Computed values

LiAgAl2S4 (I-4), (110) surface
functional: r²SCAN
surface energy: 0.64 J/m²

BBe₂HN₃Nd (Ama2)
functional: r²SCAN
remark: 4f levels left out
calculated least direct gap: 2.41 eV

TmIr (Pm-3m), no spin
functional: r²SCAN
remark: 4f levels left out
calculated band gap: 0.00 eV

Cl₄OU(110) surface (I4/m)
functional: HSE06, with the vacuum from r²SCAN
ionisation energy by HSE06: 8.94 eV
electron affinity by HSE06: 6.01 eV

F₆SnSr (R-3)
functional: r²SCAN
formation energy: -3.32 eV per atom

Zr5CN4 (R-3m)
functional: r²SCAN
bulk modulus: 254 GPa

perovskite CaO₃Sn
functional: r²SCAN+rVV10
density-of-states mass of the electrons: 0.41 mₑ
density-of-states mass of the holes: 6.42 mₑ
electrons' least distance to the next band, among the states near their edge: 2.50 eV
electron mass in the lightest direction: 0.39 mₑ
electron mass in the heaviest direction: 0.45 mₑ
distance from the electrons' edge to the other spin's: 0.00 eV

cubic InP (F-43m)
functional: G0W0@r²SCAN
calculated band gap by G0W0: 1.45 eV
experiment: band gap = 1.29 eV (zinc-blende)

Mn₂Te₄Zr (P2₁/m)
functional: r²SCAN+rVV10
largest atomic moment: 4.20 μB
magnetisation: 0.00 T
size of the spin polarisation at Fermi level: 0.00 %
lead of parallel spins over the best other order: -70 meV per magnetic atom

AlBa₂BiS₅ (Pnma)
functional: r²SCAN+rVV10
formation energy: -1.68 eV per atom

InK₃O₃ (C2/m)
functional: r²SCAN
bulk modulus: 37 GPa

BCs₃S₃ (R-3c)
functional: r²SCAN
volume: 37.4 Å³ per atom
experiment: BCs3S3 (P21/c): volume = 33.02 Å³/atom (diffraction)

Bi₂Mo₂Ta₃ (I4/mmm)
functional: r²SCAN
magnetic moment: 0.00 μB per atom

InSbTh₂ (R-3m)
functional: r²SCAN+rVV10
formation energy: -0.62 eV per atom

Bi₂In₁₁Se₁₆ (R-3m)
functional: r²SCAN+rVV10
bulk modulus: 26 GPa

AcSn₃(101) surface (I4/mmm)
functional: r²SCAN
work function: 4.04 eV

BSe(001) surface (Cmc2₁)
functional: r²SCAN+D4
surface energy: 0.12 J/m²

InNbSe₈W₃ (P6₃/mmc)
functional: r²SCAN
magnetic moment: 0.00 μB per atom

BRh₆Ti₂ (Fm-3m)
functional: r²SCAN
volume: 13.4 Å³ per atom

In₃La₂Pb₅(010) surface (Cmmm)
functional: r²SCAN
surface energy: 0.31 J/m²

Hf2ZrO5S (P21/c)
functional: r²SCAN+rVV10
volume: 12.2 Å³ per atom

Ca₂Pb₄S₇Sr (I4/mmm)
functional: HSE
calculated least direct gap: 1.45 eV

Br₃InZn (Pnma)
functional: r²SCAN+rVV10
calculated band gap: 1.91 eV

Ca₈NiO₇₂Sr₁₆Ti₂₃ (P4/mmm)
functional: r²SCAN
volume: 11.7 Å³ per atom

2H-GaS
functional: r²SCAN+rVV10
density: 3.91 g/cm³
energy above competing phases: -92 meV/atom
cohesive energy: 3.83 eV/atom
experiment: density = 3.8 g/cm³

Co₂CuHfInSn₂Ta₂(120) surface (Amm2)
functional: r²SCAN
surface energy: 1.20 J/m²

CdLi₂S₄Si (P-42₁m)
functional: r²SCAN
volume: 21.0 Å³ per atom

C₈Sc₄W₂Zr₅ (C2/m), He at an interstitial site
functional: r²SCAN
binding energy of one added He atom: -0.37 eV
volume that one added He atom takes up: 3.1 Å³
change of the cell's net moment with one He atom added: -2.69 μB

Nb₃O₆Ti (R-3)
functional: HSE
calculated least direct gap: 1.53 eV
calculated band gap with spin-orbit coupling: 1.36 eV

AuV₃ (P4/nmm)
functional: r²SCAN
largest atomic moment: 1.50 μB
magnetisation: 0.00 T
size of the spin polarisation at Fermi level: 0.00 %
lead of parallel spins over the best other order: -32.5 meV per magnetic atom

CrB-type IrTh
functional: r²SCAN
shear modulus: 22 GPa
Young's modulus: 64 GPa

Mg2BeAsBr3 (P-3m1)
functional: G0W0@r²SCAN (with r²SCAN's spin-orbit coupling added)
calculated least direct gap by G0W0 with spin-orbit coupling: 3.43 eV
calculated excess of the least direct gap over the band gap by G0W0 with spin-orbit coupling: 0.70 eV